First-principles data

formula  space group  case  method  remark  result  experiment
scheelite-type CaMoO4  I4_1/a, no. 88  (001) facet, film thickness 11.6 Å  MS2  -  calculated E_gap 3.47 eV  bulk CaMoO4 (I41/a): band gap 3.87 eV (powder, optical band gap)
TaC  -  slab cut parallel to the (001) plane, around 11 Å in thickness  PBEsol  -  D(E) averaged from about 0.2 eV below to about 0.2 eV above EF 0.353 states/eV per atom  -
rhombohedral KLiNb2O6  R3, no. 146  -  PBEsol  -  average electron effective mass 1.01 m_e  -
GeSi2N4  P21/m  (010) surface, 7.4 Å film  LDA  -  calculated minimum direct band gap 1.024 eV  -
tetragonal PtNiGe  I-4m2, no. 119  Zn at the Ni position (Zn(Ni)), 20% Zn doping  revPBE  -  D(E) averaged from about 0.4 eV below to about 0.4 eV above EF 0.384 states/eV per atom  -
orthorhombic WMoSe4  Pmmn, no. 59  2D sheet, 2 ML  PET-MAD-S 1.6+D3(BJ) (machine-learned potential)  -  cleaving energy 0.47 J m-2  -
Sn4S6TeSe  Pm  -  r2SCAN  doubtful: it includes the strain energy of another functional's geometry  ΔE_mix vs. Pm Sn2S3Se and Pm Sn2S3Te 1.936 meV atom⁻¹  -
trigonal GaAl2P3  P3m1, no. 156  neutral Al vacancy defect (Vac(Al)) (site 1 of 2), supercell size: 24 atoms, reference: pure elements  SevenNet-0+D3(BJ) (machine-learned potential)  -  formation enthalpy 3.40 eV  -
TiAl2  -  slab cut parallel to the (010) plane, thickness ≈ 12 Å, Co substituted for the outermost Al  PBEsol  -  mean nearest-neighbour (NN) spacing 2.613 Å; out-of-plane distance between the outermost atoms 9.954 Å; separation between a replacement atom and the closest atom in the rest of the thin film 2.470 Å  -
Ca2HfZrTe6  P21/c  -  HSE06  -  calculated E_gap 0.57 eV  -
orthorhombic Ca3Au  Pnma, no. 62  (010) facet, film thickness 4.9 Å  PBEsol  -  calculated E_gap 0.00 eV  -
AlAs  -  slab cut parallel to the (110) plane, thickness ≈ 14 Å, Sb substituted for the outermost As  HSE06@PBE  -  calculated minimum direct band gap 1.565 eV  -
trigonal WMoS2Se2  P3m1, no. 156  neutral Se antisite on the Mo site (Se(Mo)), biaxially strained by -1.5% in the (0001) plane, supercell of 24 atoms, pure-element chemical potentials  rVV10  -  formation enthalpy 5.92 eV  -
monoclinic Ge2Hf3SiN8  Pm, no. 6  -  PET-OMAD-S (machine-learned potential)  -  formation energy from the elements -0.98 eV atom⁻¹  -
layered hexagonal AlN  P63/mmc  -  PBE  -  formation energy from the elements -1.27 eV atom⁻¹  AlN (P63mc): formation enthalpy -76.5 kcal/mol (298 K)
HfTa3  Cmmm  (010) surface, 9.5 Å film  PET-MAD-S 1.6 (machine-learned potential)  -  E_surf 2.19 J m-2  -
InTe  P63/mmc  sheet, 3 layers  PET-OMat-S+D3(BJ) (machine-learned potential)  -  cleaving energy 0.31 J m-2  -
monoclinic Ga4Te2SeS  Cm, no. 8  -  PBE+D3(BJ)  -  formation energy from the elements -0.46 eV atom⁻¹  -
trigonal HfNbS4  P-3m1, no. 164  neutral S vacancy defect (Vac(S)) (next to 3 Hf), supercell size: 24 atoms, reference: pure elements  rev-vdW-DF2  -  formation enthalpy 4.17 eV  -
WMoSe2Te2  Pmn21  sheet, 1 layer  PBE+D3(BJ)  -  cleaving energy 0.48 J m-2  -
cubic Rb2OsBr6  Fm-3m, no. 225  -  PBEsol  -  lattice constant a 10.33 Å; ρ_calc 5.060 g/cm³; mean nearest-neighbour (NN) spacing 2.739 Å; minimum nearest-neighbour distance 2.477 Å  a = 10.352 Å (single crystal, 80 K, single-crystal X-ray diffraction)
orthorhombic Ti2ZnSi  Pmmm, no. 47  (110) facet, film thickness 9.0 Å  PBEsol  -  work function Φ 4.28 eV  -
rhombohedral ZrTiN2  R-3m, no. 166  Hf at the Ti position (Hf(Ti)), 25% Hf doping  PBEsol  -  D(E) averaged from about 0.4 eV below to about 0.4 eV above EF 0.371 states/eV per atom  -
RuRh2Co3  P3m1  Ni substituting for Co (next to 9 Co and 3 Ru), 16.7% Ni  PBE  -  lattice constant a 2.650 Å; lattice parameter c 12.46 Å; average bond length at the dopant site (12 nearest neighbors) 2.593 Å; volume change per atom 0.173 %  -